Computed values

HSE predicts that NaCoRhF<sub>6</sub> in P312 has a sizes of the largest moments within atomic spheres (Co) of 2.66 μB.
r²SCAN gives YCo4In6 in C2 a nearest neighbours (Co–Co) of 2.32 Å, a nearest neighbours (Co–In) of 2.57 Å and a nearest neighbours (Y–Co) of 3.20 Å.
r²SCAN gives La<sub>2</sub>V<sub>2</sub>N<sub>3</sub> in C2/m an electrons per atom (filled shells, La 5d) of 1.9, a band centre from the Fermi level (filled shells, La 5d) of -2.56 eV, an electrons per atom (filled shells, La 4f) of 0.2, a band centre from the Fermi level (filled shells, La 4f) of -2.14 eV, an electrons per atom (filled shells, V 3d) of 3.5 and a band centre from the Fermi level (filled shells, V 3d) of -2.40 eV.
r²SCAN+rVV10 predicts that Tl2Mn2VTe6 in C2/m has a formation energy of -0.42 eV per atom.
r²SCAN predicts that Y<sub>4</sub>CuGa in C2/c has a nearest neighbours (Y–Cu) of 2.74 Å and a nearest neighbours (Y–Ga) of 2.98 Å.
r²SCAN gives LiMgPtSn in F-43m an interband ε2 (3 eV) of 13 and an interband ε2 (5 eV) of 7.1.
r²SCAN predicts that Sr<sub>2</sub>CuAu in P2<sub>1</sub>/m has a bulk modulus of 36 GPa.
r²SCAN gives Ra2ScIrO6 in Fm-3m an electrons per atom (filled shells, Sc 3d) of 1.3, a band centre from the Fermi level (filled shells, Sc 3d) of -3.89 eV, an electrons per atom (filled shells, Ir 5d) of 6.4, a band centre from the Fermi level (filled shells, Ir 5d) of -4.52 eV, an electrons per atom (filled shells, O 2p) of 5.1 and a band centre from the Fermi level (filled shells, O 2p) of -3.44 eV.
r²SCAN predicts that Dy<sub>9</sub>Sb<sub>5</sub>O<sub>5</sub> in P4/n has a states at the Fermi level of 0.23 per eV per atom.
r²SCAN+U predicts that Cs2NpB2O7 in C2/c has a magnetic moment of 0.08 μB per atom.
r²SCAN predicts that KCu<sub>3</sub>O<sub>2</sub>(AsO<sub>4</sub>)<sub>2</sub> in C2/m has a nearest neighbours (As–O) of 1.66 Å, a nearest neighbours (Cu–O) of 1.81 Å and a nearest neighbours (K–O) of 2.80 Å.
r²SCAN gives TiCoIrPt in Pmmm a sizes of spin moments (with spin-orbit coupling, Co) of 1.72 μB.
r²SCAN gives La2YPd2 in P4/mbm a mean Bader basin volume (La) of 24.6 Å³, a mean Bader basin volume (Y) of 24.4 Å³ and a mean Bader basin volume (Pd) of 29.3 Å³.
r²SCAN predicts that VRh<sub>6</sub>Ga<sub>5</sub> in Cmmm has a largest spin moment within a sphere of 1.85 μB.
r²SCAN predicts that Sc<sub>3</sub>CuZn in Cmcm has an electrons per atom (filled shells, Sc 3d) of 2.0, a band centre from the Fermi level (filled shells, Sc 3d) of -1.41 eV, an electrons per atom (filled shells, Cu 3d) of 9.7, a band centre from the Fermi level (filled shells, Cu 3d) of -3.23 eV, an electrons per atom (filled shells, Zn 3d) of 9.9 and a band centre from the Fermi level (filled shells, Zn 3d) of -7.30 eV.
r²SCAN predicts that NiAuSb<sub>4</sub> in P2<sub>1</sub>/c has a resistivity times mean free path along worst axis of 17.8 ×10⁻¹⁶ Ω m².
r²SCAN gives La<sub>2</sub>Ir<sub>4</sub>ZnGa<sub>3</sub> in P-4m2 a permittivity at 633 nm (ε1) of 1.4 and a permittivity at 633 nm (ε2) of 23.
r²SCAN predicts that SrRh<sub>2</sub>Ir in R-3m has a formation energy of -0.16 eV per atom.
r²SCAN predicts that RuRh9Pt2 in P4/mmm has a permittivity at 633 nm (ε1) of -35 and a permittivity at 633 nm (ε2) of 32.
r²SCAN+U predicts that CsV<sub>2</sub>P<sub>5</sub>O<sub>16</sub> in Pc has an electron density of states mass of 11 m_e, an effective density of conduction states at 300 K of 9e+20 per cm³, a distance to the next conduction band of its spin of 0.00 eV, a distance to the conduction bottom of the other spin of 1.26 eV, a hole mass of 13 m_e and a hole density of states mass of 7.9 m_e.
r²SCAN+rVV10 predicts that Y<sub>6</sub>PdSb<sub>2</sub> in P-62m has a nearest neighbours (Y–Pd) of 2.89 Å and a nearest neighbours (Y–Sb) of 3.21 Å.
Experiment gives Bi1.5In0.5Se3 (alloy, R-3m) a band gap of 0.6 eV (film, optical). HSE gives Bi<sub>3</sub>InSe<sub>6</sub> in Cmc2<sub>1</sub> a computed band gap of 1.52 eV.
r²SCAN gives Y<sub>2</sub>GeMoO<sub>8</sub> in I-4 a mean Bader charge (Y) of 2.31 e, a mean Bader charge (Ge) of 2.46 e, a mean Bader charge (Mo) of 2.82 e and a mean Bader charge (O) of -1.24 e.
r²SCAN predicts that LaCo<sub>6</sub>Sn<sub>6</sub> in P6/mmm has a states at Fermi level with spin-orbit coupling of 0.56 per eV per atom.